First-principles data

Compound & Symmetry & Case & Method & Remark & Result & measured \\
\hline
cubic Cr$_2$FeGa & F$\bar{4}$3m & - & DFT-PBEsol & doubtful & volume 11.5 Å³/atom & - \\
orthorhombic NiFe$_3$O$_6$ & Cmmm & - & DFT-HSE06 & not the ground state & theoretical band gap 0.00 eV & - \\
orthorhombic carbon dioxide & Pbcn & under an applied pressure of 1 GPa & HSE06+D3 & - & lattice constant a 4.698 Å; lattice constant b 6.212 Å; lattice constant c 5.778 Å; density 1.734 g/cm³; mean distance to the nearest neighbour 1.161 Å; shortest distance from C to its first shell of neighbours 1.161 Å & CO2 (solid, Pa-3) at ambient pressure: density 1.6 g/cm³ \\
CdHgZn2Te4 & Cm & - & DFT-r2SCAN & - & theoretical band gap 0.81 eV & - \\
Ruddlesden–Popper Sr$_4$Ti$_3$O$_{10}$ & - & under an applied pressure of 12 GPa & DFT-HSE06 & - & theoretical smallest direct gap 3.755 eV & - \\
orthorhombic indium monosulfide & Pnnm & +1.5% [001] uniaxial strain, lateral dimensions fixed & GLLB-SC & doubtful: a control may not isolate what it is meant to, or may not be quite as described & mean electron effective mass 0.68 m_e & unstrained InS (orthorhombic, Pnnm): electron mass 0.4 m_e \\
rhombohedral silver thiogallate & R$\bar{3}$m & in the AgInS$_2$ lattice & DFT-HSE06 & - & theoretical smallest direct gap 0.942 eV & unstrained AgGaS2 (I-42d): band gap 2.67 eV (powder, UV-visible diffuse reflectance) \\
rhombohedral Ge$_4$STe$_3$ & R3m & - & r2SCAN50 & doubtful & theoretical band gap 1.83 eV & - \\